[GW (G0W0 from PBEsol)] CsCl-type CsI in Pm-3m: theoretical band gap = 5.64 eV [experiment: band gap 6.1 eV (CsCl type, mostly low-temperature values)]
[SCAN] TaNbCN in Pmm2, in the TaWCN lattice: average DOS within approximately ±0.2 eV of the Fermi level = 0.493 states/eV per atom, average v_F = 4.035 10⁵ m/s
[GGA-PBEsol] CuGaSSe in Cc: volume per atom = 19.8 Å^3/atom
[PET-MAD-S 1.6 (machine-learned potential)] AlGa2P2As in Imm2: bulk modulus B_0 = 73 GPa
[MACE-MPA-0 (machine-learned potential)] Al2AsSb in P-4m2, P222 order: volume per atom = 26.4 Å^3/atom
[PET-OMAD-S+D3(BJ) (machine-learned potential)] SiS2 in P21/c, (100)-plane biaxial strain: +1.5%, cell clamped out of plane (remark: without LO-TO splitting): highest Γ-point phonon frequency = 592 cm⁻¹ [experiment: unstrained SiS2 (bulk chain structure of edge-sharing tetrahedra, Ibam): highest zone-centre phonon 630 cm⁻¹ (Raman)]
[PET-MAD-S 1.6 (machine-learned potential)] Pt2Pd2GeSi3 in Pm: volume per atom = 15.3 Å^3/atom
[PET-OMat-S (machine-learned potential)] Fe4B3 in C2/c: volume per atom = 8.6 Å^3/atom
[SCAN] ordered Ta0.5Nb0.5ZrSi2 in Pmmm (remark: doubtful: it includes the strain energy of another functional's geometry): enthalpy of formation = -0.38 eV/atom
[GGA-PBE] Mg2LaNi9 in R-3m (remark: doubtful): magnetic moment per atom = 0.00 μ_B/atom
[GGA-PBE] ordered InGa0.5Al0.5O3 in R3, +3% uniaxial strain parallel to [0001]: volume per atom = 11.3 Å^3/atom
[PET-OMAD-S (machine-learned potential)] SnSi5Ge6 in Cm, +2.4% uniaxial strain parallel to [100]: strain energy per atom = 4.395 meV atom⁻¹, tension-positive uniaxial stress = 2.679 GPa
[GGA-PBE] HfSi5N8 in Pm: electron band mass = 0.92 mₑ
[GGA-PBEsol] SrAl4 in I4/mmm, in the SrGa4 lattice: out-of-plane (c-axis) ρλ product = 47.91 10⁻¹⁶ Ω m²
[GGA-PBEsol] PtAl3 in P4/mmm: volume per atom = 15.3 Å^3/atom
[MACE-MPA-0 (machine-learned potential)] ordered InGa0.5Al0.5S3 in R3: bulk modulus B_0 = 71 GPa